Calculated properties

We ran HSE06 hybrid DFT on Sc2Se2S (R3m) and found that its calculated direct gap Eg,dir is 2.957 eV and its hole effective mass (harmonic mean over directions) is 0.806 m0.
We ran PBEsol+SOC on manganese pyrophosphate (P21/c) and found that its maximum site-projected spin moment is 4.518 μB and its largest single-atom μ_orb (magnitude) is 0.000 μB.
When Ba1 Ca1 Ir3 Rh1 (R-3m) is calculated with r2SCAN meta-GGA, the density of states within about 0.4 eV of the Fermi energy is 0.964 states/eV per atom.
When tetragonal CHN (I4mm) (at 2 GPa) is calculated with HSE06+BSE, the binding energy of the lowest zero-momentum exciton is 3.577 eV, the lowest bright exciton energy is 5.586 eV and the refractive index n at 589 nm with electron-hole interaction is 1.708.
When tetragonal barium tungstate (-0.75% biaxial strain in the (001) plane) is calculated with r2SCAN meta-GGA, the energy relative to the unstrained structure is 0.840 meV per atom and the mean in-plane stress σ∥ (positive = tensile) is -0.865 GPa.
When O8 Si3 Zr1 (Cmmm) is calculated with GGA-PBEsol, the average volume per atom is 9.1 Å³ per atom.
When CsMg3ZnPAs2 (Pmm2) is calculated with QSGW, the calculated direct gap Eg,dir is 2.159 eV and the median photon energy of the optical transitions is 5.173 eV.
When Ba1 Cu2 S4 (I41/a) is calculated with MACE-MPA-0 (machine-learned potential), the B0 is 51 GPa.
We ran r2SCAN meta-GGA on Ag1 Co1 Cu3 (R3m) and found that its average volume per atom is 12.7 Å³ per atom.
We ran GGA-PBEsol on O9 Pb1 Sn2 Sr3 (P-3m1) and found that its calculated bandgap energy is 0.24 eV.
When TaCrPt6 (P-6m2) is calculated with GGA-PBEsol (remark: doubtful: two programs disagree under PBEsol), the net magnetization is 0.37 μB/atom.
We ran PET-OMat-S (machine-learned potential) on Al4 Co1 Hf2 (Cm) and found that its average volume per atom is 16.7 Å³ per atom.
We ran r2SCAN meta-GGA on ordered Cd0.6Zn0.4S0.2Te0.8 (Cm) (at 3 GPa) and found that its average volume per atom is 28.6 Å³ per atom.
When Cu1 P4 Pd3 Sr2 (P-4m2) is calculated with PET-OMat-S (machine-learned potential), the isotropic shear modulus μ (Hill approximation) is 37.29 GPa, the VRH-averaged elastic modulus E is 98.67 GPa, the C11 is 137.3 GPa, the C12 is 60.36 GPa, the C13 is 74.10 GPa and the C33 is 146.9 GPa.
We ran mBEEF on KTaN2 (Fd-3m) and found that its calculated direct gap Eg,dir is 2.019 eV. In the lab, KTaN2 (Pbca) shows a band gap of 2.5 eV (powder, diffuse reflectance).
We ran r2SCAN meta-GGA on Mg4CuO5 (I4/m) and found that its net magnetization is 0.10 μB/atom.
When KGaSe2 (I-42d) (on the lattice of KInSe2) is calculated with r2SCAN meta-GGA, the electron effective mass m* is 0.34 m0.
We ran EAM (force field) on Ag1 Co9 Cu2 (P-1) (-1% biaxial strain in the (001) plane) and found that its average volume per atom is 11.8 Å³ per atom.
When C3 Ta2 Ti1 V1 (Cm) is calculated with r2SCAN meta-GGA, the density of states within about 0.2 eV of the Fermi energy is 0.429 states/eV per atom.
We ran PET-OMat-S (machine-learned potential) on Ag2 Hg1 Se3 Si1 Te1 (Cm) (+0.75% biaxial strain in the (010) plane) and found that its energy relative to the unstrained structure is 0.701 meV per atom and its mean in-plane stress σ∥ (positive = tensile) is 0.527 GPa.
When P4 Sn3 (P-43m) is calculated with HSE06 hybrid DFT, the length of lattice vector a is 5.592 Å, the crystal density is 4.558 g cm⁻³, the mean NN distance is 2.535 Å, the shortest Sn–neighbor distance in the first coordination shell is 2.535 Å and the longest Sn–neighbour distance in the first coordination sphere is 2.535 Å.
We ran r2SCANh on ordered Ga0.5Al0.5Bi (Pmm2) (-3% biaxial strain in the (001) plane) and found that its calculated direct gap Eg,dir is 0.183 eV.
We ran r2SCAN meta-GGA on V2Mo5 (C2/m) and found that its length of lattice vector a is 9.797 Å, its b is 3.105 Å, its c is 6.928 Å, its crystal density is 9.257 g cm⁻³, its mean NN distance is 2.676 Å and its conventional unit cell angle β is 98.01 deg.
We ran GW (G₀W₀@r2SCAN) on C13H11Br2N2Sb (Cm) (-0.8% biaxial strain in the (001) plane) and found that its calculated bandgap energy is 4.19 eV.